First-principles data

Compound & Symmetry & Theory & Remark & Result & observed \\
\hline
GeVO4 & No. 109 & HSE06 hybrid DFT & - & theoretical smallest valence-to-conduction band separation at the same k-point 2.92 eV; theoretical band-gap energy (incl. SOC) 2.87 eV & - \\
LuScO3 & No. 185 & HSE06 hybrid DFT & - & theoretical smallest valence-to-conduction band separation at the same k-point 4.72 eV; theoretical band-gap energy (incl. SOC) 4.70 eV & - \\
K2AuP & Cmcm & HSE06 hybrid DFT & - & theoretical smallest valence-to-conduction band separation at the same k-point 1.48 eV; theoretical band-gap energy (incl. SOC) 1.40 eV; mass density 4.43 g/cc; formation energy with respect to competing phases -54 meV atom⁻¹ & - \\
OsSn & No. 198 & HSE06 hybrid DFT & - & theoretical smallest valence-to-conduction band separation at the same k-point 0.67 eV; theoretical band-gap energy (incl. SOC) 0.26 eV & - \\
AgCu2PS4 & Pmn21 & HSE06 hybrid DFT & - & theoretical smallest valence-to-conduction band separation at the same k-point 2.60 eV & - \\
K2Nb3Br9 & C2/m & HSE06 hybrid DFT & - & theoretical smallest valence-to-conduction band separation at the same k-point 1.58 eV; mass density 4.03 g/cc; formation energy with respect to competing phases -11 meV atom⁻¹ & - \\
Cu2HgSiSe3S & No. 8 & HSE06 hybrid DFT & - & theoretical smallest valence-to-conduction band separation at the same k-point 1.08 eV & - \\
BiAuO2 & P21/m & HSE06 hybrid DFT & - & theoretical smallest valence-to-conduction band separation at the same k-point 2.67 eV; mass density 10.18 g/cc; formation energy with respect to competing phases 26 meV atom⁻¹ & - \\
Ba2CaUO6 & No. 14 & r2SCAN meta-GGA & - & theoretical smallest valence-to-conduction band separation at the same k-point 2.46 eV & - \\
Na5Zr2F13 & C2/m & HSE06 hybrid DFT & - & theoretical smallest valence-to-conduction band separation at the same k-point 8.60 eV & - \\
Tm6MnSn2S14 & No. 143 & HSE06 hybrid DFT & 4f levels left out & theoretical smallest valence-to-conduction band separation at the same k-point 2.32 eV & - \\
Ga3SiCN3 & Pm & HSE06+D3 & - & theoretical smallest valence-to-conduction band separation at the same k-point 4.03 eV; mass density 5.61 g/cc; formation energy with respect to competing phases 40 meV atom⁻¹ & - \\
PbLa2Se4 & No. 122 & HSE06 hybrid DFT & - & theoretical smallest valence-to-conduction band separation at the same k-point 2.54 eV & PbLa2Se4 (I-43d): band gap 1.26 eV (p-type) \\
wolframite-type MgWO4 & No. 13 & HSE06 hybrid DFT & - & theoretical smallest valence-to-conduction band separation at the same k-point 5.04 eV; theoretical band-gap energy (incl. SOC) 4.95 eV; mass density 6.89 g/cc; formation energy with respect to competing phases -83 meV atom⁻¹ & band gap 4.06 eV (wolframite, monoclinic), density 6.89 g/cm³ \\
Cu5FeO8 & No. 216 & r2SCAN+U & - & theoretical smallest valence-to-conduction band separation at the same k-point 0.46 eV & - \\
Pt4SeS3 & P-4m2 & HSE06 hybrid DFT & - & theoretical smallest valence-to-conduction band separation at the same k-point 1.58 eV & - \\
CsNdMnS3 & Cmcm & HSE06 hybrid DFT & 4f levels left out & theoretical smallest valence-to-conduction band separation at the same k-point 3.01 eV & - \\
Mg4Nb2O9 & No. 165 & HSE06 hybrid DFT & - & theoretical smallest valence-to-conduction band separation at the same k-point 5.38 eV; theoretical band-gap energy (incl. SOC) 5.36 eV; mass density 4.41 g/cc; formation energy with respect to competing phases -21 meV atom⁻¹ & - \\
Rb6Si10O23 & No. 38 & r2SCAN meta-GGA & - & theoretical smallest valence-to-conduction band separation at the same k-point 5.22 eV & - \\
Pr3O4Br & No. 63 & HSE06 hybrid DFT & 4f levels left out & theoretical smallest valence-to-conduction band separation at the same k-point 5.25 eV; theoretical band-gap energy (incl. SOC) 5.24 eV & - \\
BiGa2S4 & No. 126 & HSE06 hybrid DFT & - & theoretical smallest valence-to-conduction band separation at the same k-point 3.44 eV; theoretical band-gap energy (incl. SOC) 2.40 eV & - \\
scheelite-type SrMoO4 & - & HSE06 hybrid DFT & - & theoretical smallest valence-to-conduction band separation at the same k-point 5.23 eV & - \\
Al2MoO6 & No. 136 & HSE06 hybrid DFT & - & theoretical smallest valence-to-conduction band separation at the same k-point 2.34 eV; theoretical band-gap energy (incl. SOC) 2.34 eV; mass density 4.77 g/cc; formation energy with respect to competing phases 107 meV atom⁻¹ & - \\
SrCu2S2 & No. 141 & r2SCAN meta-GGA & - & theoretical smallest valence-to-conduction band separation at the same k-point 2.12 eV & - \\